Calculated properties

At the DFT-LDA level, orthorhombic Hf3Ni2Si3 (space group Cmcm) (+1% biaxial strain parallel to (001)) shows a longest distance from Si to its first shell of neighbours of 2.804 Å. At the RPBE level, cubic Sb2Si2O7 (space group Fd-3m) (remark: doubtful) shows a hole mass (harmonic mean over directions) of 1.996 m_e. According to PW91, orthorhombic In2NAs (space group Pmn21) ((001) biaxial strain, ε∥ = +3.6%, ε⊥ = 0) (remark: doubtful) has an energy relative to the unstrained cell of 26.54 meV/atom. According to Stillinger-Weber (force field), Cd2ZnS3 (space group P3m1) has a shear modulus (Hill average) of 40.11 GPa, a Young's modulus (Hill average) of 101.8 GPa, an elastic constant C11 of 133.5 GPa, an elastic constant C12 of 45.32 GPa, an elastic constant C13 of 42.75 GPa and an elastic constant C33 of 133.5 GPa. At the DFT (PBE) level, orthorhombic ordered Na0.5Li0.5C (space group Imm2) ((010) biaxial strain, ε∥ = +3%, ε⊥ = 0) shows a calculated band gap of 3.5 eV. According to DFT (r2SCAN), rock-salt NaBr has a hole mass (harmonic mean over directions) of 1.040 m_e and a melting point of 977.0 K. In the lab, it shows a melting point of 747 °C, or 1020 K (NaCl type). According to PBE0@PBE, orthorhombic ordered Mg0.75Cd0.25F2 (space group Cmmm) has a calculated smallest direct gap of 8.279 eV. According to DFT (PBEsol), 2H delafossite CuAlO2 (at a pressure of 4 GPa) has a lowest optical phonon at the zone centre (negative if imaginary) of 70.52 cm⁻¹ and a mean electronic relative permittivity of 5.709. As measured, CuAlO2 (R-3m) at ambient pressure has an electronic permittivity of 3.6 (single crystal, along c, refractive index from interference fringes). According to DFT (PBE), tetragonal Ba2PbHf3O9 (space group P4/mmm) (+0.75% biaxial strain parallel to (110)) has a lattice constant a of 4.191 Å, a lattice constant c of 12.64 Å, a density of 8.683 g/cm³, a mean distance to the nearest neighbour of 2.265 Å, a shortest distance from Pb to its first shell of neighbours of 2.945 Å and a longest distance from Pb to its first shell of neighbours of 2.982 Å. According to DFT (PBEsol), hexagonal WN (space group P63/mmc) (+1.5% biaxial strain parallel to (0001)) has a lattice constant a of 2.878 Å, a lattice constant c of 11.41 Å, a density of 16.05 g/cm³, a mean distance to the nearest neighbour of 2.172 Å, a shortest distance from W to its first shell of neighbours of 2.155 Å and a longest distance from W to its first shell of neighbours of 2.226 Å. Measurements on unstrained WN (phase not stated) find a density of 15940 kg/m³, or 15.94 g/cm³. At the DFT (PBE) level, monoclinic ordered Hf0.25Ti0.75O2 (space group Cm) (-0.5% biaxial strain parallel to (100)) shows a volume of 13 Å³ per atom. According to DFT (PBEsol), hexagonal TaReSe4 (space group P-6m2) has a density of states within about 0.2 eV of the Fermi level of 0.772 states/eV per atom.